Computed values

| compound | symmetry | case | measured | method | result |
|---|---|---|---|---|---|
| Zr2Ge | I4/mcm | - | - | PBEsol | ρ 7.27 g/cm3; formation energy with respect to competing phases -22 meV/atom; total density of states (TDOS) at EF 0.49 per eV per atom |
| HfZr2O | C2/c | - | - | r²SCAN | K0 145 GPa |
| Ca5(AsO4)3F | P63/m | - | Ca5(AsO4)3F (P-1): volume = 13.46 Å³/atom (diffraction) | r²SCAN | V/N 13.5 Å^3/atom |
| monoclinic Ta6Mo | No. 12 | (112) surface plane | - | r²SCAN | electron work function 4.79 eV |
| tetragonal MnGe2O6 | No. 136 | - | - | r2SCAN+U | ρ 5.87 g/cm3; formation energy with respect to competing phases 0 meV/atom |
| tetragonal ScNbNi2Sn2 | No. 122 | - | - | r2SCAN+rVV10 | ρ 7.56 g/cm3; formation energy with respect to competing phases -117 meV/atom; E_coh 5.23 eV per atom |
| tetragonal barium tungstate | - | - | refractive index = 1.84 (tetragonal, at 1064 nm) | HSE06, of the electrons alone, at long wavelengths | optical anisotropy Δn 0.002; refraction index 1.769 |
| tetragonal MnGaAl2 | No. 136 | (212) surface plane | - | r²SCAN | surface formation energy 1.41 J/m^2 |
| monoclinic Ag2ZnMnO4 | No. 10 | - | - | r2SCAN+U | total magnetic moment per atom 0.00 μ_B/atom |
| monoclinic Ga4TeSe3 | No. 8 | - | - | an optimally tuned hybrid (PBE-based, with a spin-orbit correction) | min. direct gap minus Eg (optimally tuned hybrid DFT) 0.00 eV |
| orthorhombic LuInO3 | No. 73 | - | - | r2SCANh | ΔEf -2.84 eV per atom |
| Ca2AgSi3 | Fmmm | (012) surface | - | r²SCAN | electron work function 3.75 eV |
| monoclinic Cd2Zn2SeS3 | No. 5 | - | - | AMSET without the carriers' screening of phonons (r2SCAN's bands fitted to HSE06's, with spin-orbit coupling) | ratio of POP to total scattering rate for electrons in the pristine crystal at T = 900 K 95 %; ratio of the maximum n-type power factor along the best axis to the worst-axis power factor at the same carrier concentration (AMSET, 900 K) 1.0; AMSET-calculated best-axis power factor (PF) at 900 K, maximized over electron concentration 4.5 μW/(cm K²); electrical conductivity σ calculated with AMSET for 10¹⁹ cm⁻³ electron doping at 900 K 74 S/cm; μn from AMSET at 900 K and 10¹⁹ electrons/cm³ 46 cm2/V·s |
| Ca2Pt2Zn | Immm | - | - | r2SCAN+rVV10 | K0 91 GPa |
| Pd2MnIn | Fm-3m | - | - | r2SCAN, with independent particles | k (film, λ = 248 nm) 1.99; optical constant n of the film at a wavelength of 248 nm 1.70 |
| rhombohedral Sc2GeTe | No. 166 | - | - | HSE06 | ΔEf -1.16 eV per atom |